| compound | symmetry | system | method | volume [Å³ per atom] | experimental value |
|---|---|---|---|---|---|
| Ge2Si | I4/mmm | - | GFN1-xTB (tight binding) | 21 | - |
| Sn3Si3C4Ge2 | Cm | +2% biaxial strain in the (001) plane | GGA-PBEsol | 16 | - |
| In5AlN2Sb4 | P3m1 | - | GGA-PBE | 28 | - |
| BiAlO$_3$ (bismuth aluminum oxide) | Pmm2 | - | WC | 12 | - |
| SnGeSi$_2$O$_8$ | P1 | under biaxial strain of -1.2% in the (001) plane | PET-OMAD-S (machine-learned potential) | 15 | - |
| W2SSe3 | P3m1 | -1.5% uniaxial strain along [1-100] | DFT-LDA | 19 | - |
| PdO (palladium oxide) | Fm$\bar{3}$m | - | r²SCAN | 11 | PdO (P42/mmc): volume = 12.23 Å³/atom (diffraction) |
| Pt2CdCoO4 | P2/m | - | GGA-PBEsol | 12 | - |